First-principles data

| formula | space group | case | functional | remark | volume [Å³/atom] | lab value |
|---|---|---|---|---|---|---|
| dimorphite (As4S3) | Pnma | - | HSE06+D3 | doubtful: the cell may not be fully relaxed | 28.8 | volume 26.08 Å³/atom (diffraction) |
| monoclinic intermetallic Y₂NiZn | P2₁/m | +0.8% strain applied along the [001] axis | r2SCAN | - | 21.6 | - |
| monoclinic intermetallic Sr₂AuZn | P2₁/m | - | PET-OMat-S (machine-learned potential) | - | 31.1 | - |
| monoclinic C₃H₈ClNO₄ | P2₁/c | - | r2SCAN+D3(BJ) | - | 8.9 | volume 9.71 Å³/atom (293 K, diffraction) |